crystal; symmetry; case; theory; remark; result; experimental value
CaCuO₂; #123; -; MACE-MPA-0 (machine-learned potential); without LO-TO splitting; top optical phonon 565 cm-1; CaCuO2 (infinite-layer, P4/mmm): highest zone-centre phonon 573 cm⁻¹ (film, 300 K, infrared reflectivity)
antifluorite Li2S; Fm-3m; -; DFT-r2SCAN; -; "density 1.662 g/cm³; mean distance to the nearest neighbour 2.461 Å; lattice constant a 5.684 Å; mean distance from the Li site to its 4 nearest neighbours 2.461 Å"; density 1.66 g/cm³ (given as specific gravity), a = 5.72 Å (anti-fluorite, 298 K)
Zr₃N₂; #166; uniaxial strain ∥ [11̄00]: -2.4%; r2SCAN+SOC; -; density of states within about 0.2 eV of the Fermi level 0.385 states/eV per atom; -
AlB₃N₄; #115; 3 GPa; LDA (VWN); -; computed band gap 3.23 eV; -
Ruddlesden-Popper Ba₂ZrO₄; -; biaxially strained by -3% in the (001) plane; DFT-HSE06; -; computed band gap 4.83 eV; -
Rb2NaZnF6; Fm-3m; -; r2SCAN+SOC; -; volume 14.9 Å³/atom; -
Ba₂ZrTiN₄; #99; biaxially strained by +1.2% in the (001) plane; DFT (LDA); -; lowest optical phonon at the zone centre (negative if imaginary) 79.12 cm⁻¹; -
ScInSe₃; #11; -; DFT-PBEsol; without LO-TO splitting; top optical phonon 283 cm-1; -
HfNbZn₂; #225; -; DFT-r2SCAN; -; volume 16.8 Å³/atom; -
AlGa2P2Sb; Imm2; -; DFT-PBEsol; -; highest zone-centre vibration of the computed cell 407.1 cm⁻¹; -
Ca₂AuGa₃; #8; uniaxial strain ∥ [001]: -2.4%; MACE-MPA-0 (machine-learned potential); without LO-TO splitting; top optical phonon 179 cm-1; -
ZrHfZn; #107; -; N12; -; lowest optical phonon at the zone centre (negative if imaginary) 139.1 cm⁻¹; -
MoOBr₂I₂; #12; -; rMS-RPBEl; doubtful: it includes the strain energy of another functional's geometry; energy of formation -0.49 eV/atom; -
ZrVS₄; #10; -; HSE06+D3(BJ); -; net moment 0.17 μB/atom; -
Zn₂Sn₃O₈; #12; -; DFT-r2SCAN; -; energy of formation -1.69 eV/atom; -
MnNiPdSe₆; #149; -; DFT (LDA); not the ground state; net moment 0.30 μB/atom; -
LiGeN; P63mc; -; DD-r2SCANH; -; computed smallest direct gap 3.497 eV; -
Y₃AlN; #221; -; BLYP; -; computed band gap 0.00 eV; -
NiAs-type niobium monosulfide; -; -; DFT (LDA); -; volume 14.8 Å³/atom; volume 15.42 Å³/atom (diffraction)
Ca₃LaPd₂Zn₄; #5; -; HISS; -; computed band gap 0.00 eV; -
NbTa2Mo; F-43m; on the lattice of NbW2Mo; DFT (LDA); -; density of states within about 0.2 eV of the Fermi level 0.945 states/eV per atom; -
Zr2Hf3TiO2; Imm2; -; MACE-MPA-0 (machine-learned potential); -; energy of formation -1.43 eV/atom; -
Cr₃Al; #223; -; DFT (LDA); -; density of states within about 0.2 eV of the Fermi level 0.706 states/eV per atom; -
Cd₄Mg₂Se₅Te; #156; 0.5 GPa; evGW0@r2SCAN; -; computed band gap 1.41 eV; -